[HSE06] Ge2SSe [Pmc21], 2D slab, 3 ML (remark: doubtful): ionization potential = 4.8 eV [observed: Ge2SSe (alloy, Pnma): ionisation energy = 5.6 eV (XPS)]